First-principles data

HSE06 predicts that monoclinic Bi1 Mn2 O10 Si2 Sm1 in No. 5 (remark: 4f levels left out) has a calculated minimum direct energy gap of 3.83 eV and a bandgap calculated with spin–orbit coupling (SOC) of 3.65 eV. r2SCAN+U+rVV10 predicts that monoclinic Bi2 Co1 Cu1 O6 in No. 12 has a calculated minimum direct energy gap of 0.52 eV. As measured, CuCo2O4 (spinel, Fd-3m) has an optical gap of 1.38 eV (powder, direct transition, 32 nm crystallites, diffuse reflectance). r2SCAN+U predicts that monoclinic copper cobaltite (CuCo2O4) in No. 14 has a calculated minimum direct energy gap of 1.66 eV. HSE06 predicts that double perovskite LiLa2MoO6 has a calculated minimum direct energy gap of 1.64 eV, a ρ of 6.29 g/cc and an energy above the lowest-energy combination of other phases of 28 meV atom⁻¹. HSE06 predicts that triclinic Cu1 F7 Ni1 in No. 2 has a calculated minimum direct energy gap of 1.87 eV. HSE06 gives monoclinic Al1 As3 Ga2 in No. 9 a calculated minimum direct energy gap of 1.86 eV. HSE06 gives rhombohedral In1 La3 O6 in No. 146 a calculated minimum direct energy gap of 5.34 eV and a bandgap calculated with spin–orbit coupling (SOC) of 4.94 eV. HSE06 predicts that rhombohedral O6 Se1 Te1 in No. 148 has a calculated minimum direct energy gap of 2.73 eV. HSEsol predicts that monoclinic Ba2 Sb2 Te5 in No. 14 (spin-unpolarized) has a calculated minimum direct energy gap of 1.23 eV and a ρ of 6.05 g/cc. HSE06+D3 gives monoclinic Be3 F12 O16 Se1 Te8 in No. 6 a calculated minimum direct energy gap of 5.24 eV and a ρ of 4.71 g/cc. HSEsol gives tetragonal Br2 Cd1 I4 In4 in No. 128 a calculated minimum direct energy gap of 1.77 eV, a ρ of 5.62 g/cc and an energy above the lowest-energy combination of other phases of 8 meV atom⁻¹. Experimentally, NiO (Fm-3m) has a density of 6.8 g/cm³ (crystallised). Experimentally, NiO (R-3m) has a band gap of 4.0 eV (powder, O K-edge x-ray emission and absorption). HSE06 predicts that hexagonal nickel oxide (NiO) in No. 194 has a calculated minimum direct energy gap of 4.50 eV and a ρ of 6.76 g/cc. r2SCAN+rVV10 gives triclinic Bi3 Na4 Nd3 O10 in No. 2 (spin-unpolarized) (remark: 4f levels left out) a calculated minimum direct energy gap of 1.06 eV. In the lab, CaCl2 (Pnnm) shows a band gap of 10.5 eV (single crystal, XPS and quantum yield). HSE06 predicts that CaCl2 in Fm-3m has a calculated minimum direct energy gap of 6.29 eV. r2SCAN+rVV10 gives Zn3O2Se in P1 a calculated minimum direct energy gap of 0.68 eV. r2SCAN gives tetragonal Cu4 Hf1 O4 in No. 91 a calculated minimum direct energy gap of 1.55 eV.